## orthorhombic SnSi2Ge3 (Imm2, orthorhombic), +2.4% biaxial strain in (001), no Poisson relaxation
GGA-PBE results
strain energy E_s: 11.88 meV per atom
direction-averaged in-plane stress σ_ip (positive for tension): 3.133 GPa

## rhombohedral ZrTi2Nb2N5 (R3m, rhombohedral)
PET-MAD-S 1.6 (machine-learned potential) results
remark: without LO-TO splitting
highest phonon wavenumber at q = 0 (without LO–TO splitting): 557 cm^-1

## hexagonal TiMo2N3 (P63/mmc, hexagonal)
r²SCAN results
enthalpy of formation: -0.91 eV per atom

## trigonal Cs2SrSiO4 (P-3m1, trigonal)
MACE-MPA-0 (machine-learned potential) results
average volume per atom: 18.4 Å³/atom

## cubic Zn2PbO4 (Fd-3m, cubic)
SevenNet-0+D3(BJ) (machine-learned potential) results
bulk modulus B_0: 138 GPa

## alpha-MnTe (P63/mmc, hexagonal)
PET-OMat-S (machine-learned potential) results
remark: not the ground state
average volume per atom: 23.3 Å³/atom
expt.: volume = 24.89 Å³/atom (diffraction)

## trigonal FeNi3Si2 (P-3m1, trigonal)
SevenNet-0 (machine-learned potential) results
enthalpy of formation: -0.46 eV per atom

## tetragonal B2PN (P-4m2, tetragonal), (001) plane strained biaxially by -1.6%
r²SCAN results
reciprocal of the direction-averaged inverse hole effective mass: 0.258 m0
strain energy E_s: 7.651 meV per atom
direction-averaged in-plane stress σ_ip (positive for tension): -8.707 GPa

## monoclinic WMoO6 (P21, monoclinic), (001) plane strained biaxially by -2%
r²SCAN results
remark: doubtful
electron effective mass: 0.45 m0

## cubic AgSb3 (Pm-3m, cubic)
GGA-PBEsol results
remark: doubtful: the k-mesh, or the interpolation on it, may be too coarse
near-Fermi-level density of states (DOS, window half-width ≈ 0.2 eV): 0.619 states/eV per atom
average Fermi velocity: 6.872 10⁵ m/s

## hexagonal BaNbS3 (P63/mmc, hexagonal)
LDA results
enthalpy of formation: -1.67 eV per atom

## cubic Au2CoSn (Fm-3m, cubic)
MACE-MPA-0 (machine-learned potential) results
enthalpy of formation: 0.21 eV per atom

## monoclinic PbSiCSn (Cm, monoclinic)
GGA-PBEsol results
average volume per atom: 20.7 Å³/atom

## rhombohedral Fe2MnNi (R-3m, rhombohedral)
SevenNet-0 (machine-learned potential) results
bulk modulus B_0: 173 GPa

## β-MnO2 (P42/mnm), +2.25% uniaxial strain along [110], other dimensions held
GGA-PBEsol results
average nearest-neighbour interatomic distance: 1.874 Å
shortest O–X distance (X in the first shell): 1.866 Å
longest O bond length in the first coordination shell: 1.923 Å

## Zr3Ta5C8 (R-3m)
MACE-MPA-0 (machine-learned potential) results
average volume per atom: 11.8 Å³/atom